r2SCAN run on V2B3 (Cmcm, #63), no spin finished: mean atomic volume = 8 A^3/atom; vs experiment: V2B3 (Cmcm): volume = 8.41 Å³/atom (diffraction)
r2SCAN+rVV10 run on BiFeO3 (P4mm) finished: mean atomic volume = 13 A^3/atom; vs experiment: BiFeO3 (R3c): volume = 12.36 Å³/atom (296 K, diffraction)
r2SCAN+rVV10 run on CdInGaS4 (R3m, #160) finished: mean atomic volume = 23 A^3/atom; vs experiment: CdInGaS4 (P3m1): volume = 24.13 Å³/atom (diffraction)
r2SCAN run on CaCdO2 (I41/amd) finished: mean atomic volume = 13 A^3/atom